First-principles data

CuAl3 (#221), (111) face, slab thickness = 4.5 Å by r²SCAN+rVV10 → E_vac − E_F 4.36 eV
TlBi (F-43m), (110) surface, 19.4 Å film by PBEsol+D3 → E_vac − E_F 4.06 eV
SnCuO2 (#99), 2D slab, 2-layer by LDA (remark: doubtful) → E_vac − E_F 5.13 eV
fluorite-type Al2Cu, (111) face, slab thickness = 6.6 Å by r2SCAN → E_vac − E_F 4.38 eV
HfZrSe6 (#6), 2D slab, 2-layer by LDA → E_vac − E_F 5.50 eV
D03 Fe3Ga (#225), (110) face, slab thickness = 8.0 Å by PBEsol → E_vac − E_F 4.82 eV
rock-salt ZrN (Fm-3m), (001) surface, 9.1 Å film by PBE → E_vac − E_F 2.14 eV; vs lab value: ZrN (Fm-3m): work function 3.9 eV
SiC (P63/mmc), (10-10) surface, 9.9 Å film by PBEsol → E_vac − E_F 6.06 eV; vs lab value: SiC (phase not stated): work function 3.5 eV (thermionic emission)
VSnSSe3 (#8), 2D slab, 2-layer by PBE (remark: doubtful) → E_vac − E_F 5.57 eV
ZrTiSi2 (#31), (100) face, slab thickness = 5.6 Å by PBEsol → E_vac − E_F 3.94 eV
Cu (Fm-3m), (110) surface, 7.6 Å film by PBEsol → E_vac − E_F 4.58 eV; vs lab value: work function 4.7 eV (fcc, (110) face)
δ′-niobium nitride, (10-10) face, slab thickness = 7.7 Å by PBE → E_vac − E_F 3.58 eV; vs lab value: NbN (phase not stated): work function 3.92 eV
3R-tantalum disulfide, 2D slab, 1-layer by PBE → E_vac − E_F 6.01 eV; vs lab value: TaS2 (P63/mmc): work function 5.6 eV
hcp palladium, (10-10) face, slab thickness = 18.8 Å by PW91 → E_vac − E_F 5.24 eV; vs lab value: Pd (Fm-3m): work function 5.12 eV (given as chemical potential of solid metal)
rock-salt niobium carbide (#225), (001) face, slab thickness = 17.8 Å by PBEsol → E_vac − E_F 3.75 eV; vs lab value: NbC (Fm-3m): work function 4.02 eV (298 K)
IrPd2NiSi2 (#156), (11-20) face, slab thickness = 5.9 Å by PBE → E_vac − E_F 4.83 eV
AuCuSn2 (P-3m1), (11-20) surface, 8.6 Å film by PBEsol → E_vac − E_F 4.55 eV
TaWMo (#156), (11-20) face, slab thickness = 9.1 Å by rev-vdW-DF2 → E_vac − E_F 4.92 eV
fluorite-type CoSi2 (Fm-3m), (110) surface, 7.5 Å film by PBEsol → E_vac − E_F 5.03 eV; vs lab value: CoSi2 (Fm-3m): work function 4.4 eV
Cu3Al2 (C2/m), (100) surface, 10.6 Å film by PBE → E_vac − E_F 4.44 eV
InSbTe3 (#160), 2D slab, 3-layer by PBEsol+D3(BJ) (remark: doubtful) → E_vac − E_F 5.16 eV
C49 HfSi2 (Cmcm), (001) surface, 9.1 Å film by PW91 → E_vac − E_F 4.18 eV; vs lab value: HfSi2 (Cmcm): work function 4.51 eV (298 K)
WGeSi (P4/nmm), (100) surface, 6.5 Å film by PBE → E_vac − E_F 4.80 eV
HfPt3S3Te4Se, 2D slab by PBEsol → E_vac − E_F 4.56 eV
SnSeTe, I_Se in a sheet, doped with 14.3% iodine by PBE (remark: doubtful) → E_vac − E_F 5.21 eV
KIn2Ga2 (I4/mmm), (100) surface, 6.9 Å film by PBE → E_vac − E_F 3.54 eV
B20 cobalt monogermanide (#198), (001) face, slab thickness = 9.3 Å by PBE+rVV10L → E_vac − E_F 4.55 eV
Au (gold), (110) face, slab thickness = 5.7 Å by LDA → E_vac − E_F 5.38 eV; vs lab value: work function 5.28 eV (fcc, (110) 1x2 reconstructed, (110) face, UPS secondary electron cut-off)
HfTaSe4 (#10), 2D slab, 2-layer by optB86b-vdW → E_vac − E_F 4.99 eV
Ta5NbC3N3 (#38), (010) face, slab thickness = 13.6 Å by LDA → E_vac − E_F 4.77 eV
NbMo5 (P2/m), (100) surface, 8.3 Å film by PBEsol → E_vac − E_F 3.58 eV
Hf3CN2 (#71), (001) face, slab thickness = 19.3 Å by PBEsol → E_vac − E_F 2.84 eV